First-principles data

cubic zirconia (space group Fm-3m, #225), at 8 GPa by r2SCAN (remark: without LO-TO splitting) -> highest zone-center phonon frequency 599 cm⁻¹ [experiment: ZrO2 (monoclinic, P21/c) at ambient pressure: highest zone-centre phonon = 757 cm⁻¹ (highest Raman-active mode, Raman spectroscopy)]
Cu3Ru (space group P4/mmm, #123) by PBE -> density of states within about 0.2 eV of the Fermi level 0.799 states/eV per atom, mean Fermi velocity 4.235 10⁵ m/s
SnSi3Ge4 (space group Amm2), -2% biaxial strain in the (010) plane by PBEsol -> calculated band gap 0.00 eV
TiZr2HfO8 (space group P-42m, #111), at 7.5 GPa by PET-OMat-S (machine-learned potential) -> volume 10.7 Å³ per atom
In5Sb4As (space group R3m, #160), uniaxial [0001] strain of -3% by LDA -> density of states within about 0.2 eV of the Fermi level 0.043 states/eV per atom
PbVAlO4 (space group Cmce) by PBE+U -> net magnetic moment 0.00 μB per atom
antifluorite beryllium carbide, (110) plane strained biaxially by +2.4% by PBEsol (remark: without LO-TO splitting) -> highest zone-center phonon frequency 696 cm⁻¹
beta-gallium(III) selenide, under biaxial strain of -2.25% in the (001) plane, other dimensions fixed by HSE06@PBE -> calculated smallest direct gap 2.034 eV [experiment: unstrained Ga2Se3 (β, Cc): band gap = 1.98 eV (300 K, electrical)]
α-alane (aluminum hydride), (10-10) plane strained biaxially by -1.5% by GW (G0W0@PBE) -> calculated band gap 4.73 eV [experiment: unstrained AlH3 (R-3c): optical gap = 3.72 eV (powder, UV-vis diffuse reflectance absorption edge)]
strontium diazenide (space group I4/mmm, #139) by r2SCAN -> lowest optical phonon at the zone centre (negative if imaginary) 247.5 cm⁻¹
rocksalt lithium hydride by PET-MAD-S 1.6 (machine-learned potential) -> bulk modulus 37 GPa [experiment: bulk modulus = 32 GPa (polycrystal, 298 K, 7Li isotope, Voigt average of single-crystal constants, ultrasound)]
NbTaLiCsO6 (space group R3m, #160) by PBEsol -> volume 13.4 Å³ per atom
L12 Cu3Au by PBE -> formation energy -0.04 eV per atom [experiment: formation enthalpy = -26.8 kJ/mol, or -0.0694 eV/atom (L12)]
Ni6FeMn (space group Fm-3m, #225), (001) plane strained biaxially by -1.5% by PBE -> calculated band gap 0.00 eV
AuYS2O8 (space group Amm2, #38) by MACE-MPA-0 (machine-learned potential) -> formation energy -1.75 eV per atom
SnSiC2 (space group P63mc, #186) by r2SCAN -> hole mass (harmonic mean over directions) 0.481 m_e